rev-vdW-DF2 predicts that tetragonal HCl [I4mm] (under 3 GPa pressure) has a hole effective mass (harmonic mean over directions) of 1.031 m_e.

r2SCAN+rVV10 gives ZrMoCN [P3m1] (-3% uniaxial strain along [0001]) a density of electronic states g(E) within roughly 0.2 eV on either side of the Fermi level of 0.542 states/eV per atom and an average electron speed at the Fermi level of 3.651 10⁵ m/s.

DFT-PBEsol gives monoclinic ordered Al₀.₇₅Ga₀.₂₅P [Cm] (+3.6% uniaxial strain parallel to [010]) a longest Al–X distance (X = first-shell neighbor) of 2.391 Å and a mean strain normal to the load axis of -0.937 %.

DFT (LDA) gives tetragonal FeCo₂Ni [P4/mmm] (-1% uniaxial strain parallel to [100]) (remark: doubtful) a density of electronic states g(E) within roughly 0.2 eV on either side of the Fermi level of 1.081 states/eV per atom and a spin polarisation of the electronic states near the Fermi level of -26.06 %.

DFT (LDA) predicts that HgO [P3221] (remark: doubtful: it includes the strain energy of another functional's geometry) has an energy difference ΔE with respect to the Pnma phase of 2.93 meV/atom.

PBEsol0 gives wurtzite AlP [P63mc] a calculated minimum direct energy gap of 3.898 eV. Experiment gives AlP (F-43m) a smallest direct gap of 3.62 eV (experimental value from Madelung's handbook).

DFT-r2SCAN predicts that tetragonal PbBiScTe₄ [I4̄m2] has a calculated energy band gap of 0.00 eV.

DFT-r2SCAN gives rhombohedral ordered Cr₂S₁.₅Se₁.₅ [R3] (+1.6% uniaxial strain parallel to [0001]) an a of 6.090 Å, a lattice parameter c of 17.52 Å, a mass density of 4.791 g cm⁻³, a mean nearest-neighbour distance of 2.440 Å, a minimum distance from Se to its nearest neighbors of 2.496 Å and a longest Se–X distance (X = first-shell neighbor) of 2.549 Å.

DFT-PBEsol predicts that trigonal ordered Si₀.₅Ge₀.₅ [P3m1] (-2% uniaxial strain parallel to [0001]) has an energy relative to the unstrained structure of 4.371 meV/atom and a uniaxial normal stress (compression negative) of -3.237 GPa.

PET-MAD-S 1.6 (machine-learned potential) gives GaAl7As4Sb4 [Cm] (+1.5% biaxial strain in the (100) plane) an energy relative to the unstrained structure of 4.729 meV/atom and an average of the two in-plane principal stresses (tension taken as positive) of 1.920 GPa.

SevenNet-0 (machine-learned potential) predicts that Ag3Cu3Sn2 [Pm] (remark: doubtful: it relaxed to a cell whose proportions differ from the given one's by over 8%) has a heat of formation of 0.02 eV atom⁻¹.

DFT-PBE gives monoclinic ZrGeO₄ [P2₁/m] (under 6 GPa pressure) a calculated energy band gap of 3.67 eV.

revTPSS predicts that InGaSb2 [P3m1] (at 6 GPa) has a volume of 28.7 Å³/atom.

DFT-PBE gives TiRu2IrO8 [P2/m] (+0.8% uniaxial strain along [100]) a density of electronic states g(E) within roughly 0.4 eV on either side of the Fermi level of 0.599 states/eV per atom, an energy relative to the unstrained structure of 0.241 meV/atom and a uniaxial normal stress (compression negative) of 0.957 GPa.

PBE0@PBE predicts that cubic AlN [Fm3̄m] has a calculated energy band gap of 6.71 eV. Measurements on AlN (hexagonal, P63mc) find a band gap of 5.9 eV (293 K).

TPSS predicts that orthorhombic HGaO₂ [Pmn2₁] (constrained to the HInO₂ lattice) has a calculated energy band gap of 1.59 eV. As measured, HGaO2 (α, Pnma) has an optical gap of 5.27 eV (direct allowed transition, sol-gel dip-coated film on quartz, UV-VIS absorption).

DFT-PBE gives tetragonal Ba₂ZrTiO₆ [P4/mmm] (under 16 GPa pressure) an a of 5.662 Å, a lattice parameter c of 4.036 Å, a mass density of 6.542 g cm⁻³, a mean nearest-neighbour distance of 2.140 Å, a minimum distance from Ti to its nearest neighbors of 1.938 Å and a longest Ti–X distance (X = first-shell neighbor) of 2.018 Å.

DFT-PBE predicts that a 2D slab of BiSbTe₃ (biaxially strained in plane by -0.5%) has an ionization potential (IP) of 5.10 eV.

DFT-PBE predicts that rhombohedral LuAlO₃ [R3c] (constrained to the InAlO₃ lattice) (remark: without LO-TO splitting) has a highest-frequency Γ mode without LO–TO splitting of 692 cm-1.

SCAN predicts that a 2D slab of InI has an ionization potential (IP) of 5.15 eV.

PBE+D3(BJ) gives rhombohedral WSTe [R3m] (under 1 GPa pressure) a volume of 20.2 Å³/atom.

DFT-PBE predicts that MnFeGa2F10 [C2/m] (-1.5% biaxial strain in the (001) plane) has a largest local spin magnetic moment μ_spin of 4.072 μB and an average of the two in-plane principal stresses (tension taken as positive) of -1.738 GPa.

MACE-MPA-0 (machine-learned potential) gives orthorhombic BiNbSe₄ [Cmmm] a volume of 28.7 Å³/atom.

DFT-PBEsol predicts that KYSn2O6 [I-42m] has a heat of formation of -2.17 eV atom⁻¹.